Simulation summary

TiMoVC2 (titanium molybdenum vanadium carbide) in R3m
functional: GGA-PBE
atomic volume: 11.2 Å³ per atom

C15 LaPt2
functional: PET-MAD-S 1.6 (machine-learned potential)
atomic volume: 20.0 Å³ per atom
expt.: volume 19.58 Å³/atom (diffraction)

TiNb3C4 (titanium niobium carbide) in Pm-3m
functional: GGA-PBEsol
atomic volume: 10.7 Å³ per atom

B1 sodium bromide
functional: GGA-PBEsol
atomic volume: 26.1 Å³ per atom
expt.: volume 26.64 Å³/atom (diffraction)

K4Br3Cl in Pm-3m
functional: GGA-PBEsol
atomic volume: 34.1 Å³ per atom

B1 cadmium monoxide, [111] axis strained uniaxially by +2.4%
functional: PET-MAD-S 1.6 (machine-learned potential)
atomic volume: 13.1 Å³ per atom
expt.: unstrained CdO (Fm-3m): volume 12.95 Å³/atom (diffraction)

hcp titanium, under 12 GPa pressure
functional: r²SCAN
atomic volume: 15.8 Å³ per atom
expt.: Ti (P63/mmc) at ambient pressure: volume 17.66 Å³/atom (diffraction)

ceria (ceric oxide)
functional: r²SCAN
atomic volume: 13.4 Å³ per atom
expt.: volume 13.18 Å³/atom (298 K, diffraction)

rock-salt potassium fluoride
functional: rSCAN
atomic volume: 18.5 Å³ per atom
expt.: volume 19.11 Å³/atom (diffraction)

Ca3PCl3 in Pm-3m, +3% biaxial strain in the (001) plane
functional: GGA-PBEsol
atomic volume: 26.8 Å³ per atom
expt.: unstrained Ca3PCl3 (Pm-3m): volume 26.22 Å³/atom (diffraction)

rock-salt strontium monotelluride
functional: PET-OMat-S (machine-learned potential)
atomic volume: 38.0 Å³ per atom

GaAl2N3 (gallium aluminum nitride) in P3m1, (0001) in-plane biaxial strain of -3%
functional: GGA-PBEsol
atomic volume: 10.3 Å³ per atom

wurtzite magnesium selenide
functional: GGA-PBEsol
atomic volume: 26.1 Å³ per atom

rock-salt ZrN in Fm-3m, +0.5% uniaxial strain along [110]
functional: r²SCAN
atomic volume: 12.1 Å³ per atom
expt.: unstrained ZrN (Fm-3m): volume 11.99 Å³/atom (diffraction)

AlB2-type yttrium disilicide
functional: LDA
atomic volume: 18.2 Å³ per atom
expt.: volume 17.53 Å³/atom (diffraction)

LiPt intermetallic in P-6m2
functional: GGA-PBEsol
atomic volume: 13.5 Å³ per atom
expt.: volume 13.62 Å³/atom (diffraction)

AlTi2N MAX phase, (0001) in-plane biaxial strain of +1.2%
functional: WC
atomic volume: 13.1 Å³ per atom

columbium carbide (NbC) in P63/mmc
functional: PET-MAD-S 1.6 (machine-learned potential)
atomic volume: 11.4 Å³ per atom
expt.: NbC (Fm-3m): volume 11.16 Å³/atom (diffraction)

Li3Ca in Pm-3m
functional: GGA-PBE
atomic volume: 27.1 Å³ per atom

LuCuS2 in P3m1
functional: GGA-PBEsol
atomic volume: 18.8 Å³ per atom
expt.: LuCuS2 (Pnma): volume 20.06 Å³/atom (diffraction)

GaSrGeH in P3m1
functional: LAK
atomic volume: 20.1 Å³ per atom

fluorite-type platinum dialuminide in Fm-3m, under 4.5 GPa pressure
functional: LDA
atomic volume: 16.3 Å³ per atom
expt.: PtAl2 (Fm-3m) at ambient pressure: volume 17.20 Å³/atom (diffraction)

beryllium (Be) in P63/mmc
functional: GGA-PBE
atomic volume: 7.9 Å³ per atom
expt.: volume 8.11 Å³/atom (diffraction)

galena (lead monosulfide) in Fm-3m
functional: rSCAN
atomic volume: 26.6 Å³ per atom
expt.: volume 25.86 Å³/atom (120 K, diffraction)

LaYS2 in P4/mmm
functional: GGA-PBEsol
atomic volume: 22.5 Å³ per atom

Cs2GeH6 in Fm-3m
functional: r²SCAN
atomic volume: 17.7 Å³ per atom

matlockite-type CaFCl, under 2 GPa pressure
functional: GGA-PBE
atomic volume: 17.1 Å³ per atom
expt.: CaFCl (P4/nmm) at ambient pressure: volume 17.23 Å³/atom (diffraction)

bcc elemental rubidium
functional: r²SCAN
atomic volume: 94.9 Å³ per atom
expt.: volume 88.14 Å³/atom (77 K, diffraction)

C15 BiAu2
functional: PET-OMAD-S (machine-learned potential)
atomic volume: 20.8 Å³ per atom
expt.: volume 20.87 Å³/atom (diffraction)

AlB2-type molybdenum diboride, under 10 GPa pressure
functional: LDA
atomic volume: 8.2 Å³ per atom
expt.: MoB2 (P6/mmm) at ambient pressure: volume 8.14 Å³/atom (diffraction)

zinc-blende ZnSe in F-43m, (001) in-plane biaxial strain of +1.5%
functional: Stillinger-Weber (force field)
atomic volume: 23.1 Å³ per atom
expt.: unstrained ZnSe (F-43m): volume 22.76 Å³/atom (diffraction)

AlNbO4 in C2/c
functional: PET-OMAD-S (machine-learned potential)
atomic volume: 9.4 Å³ per atom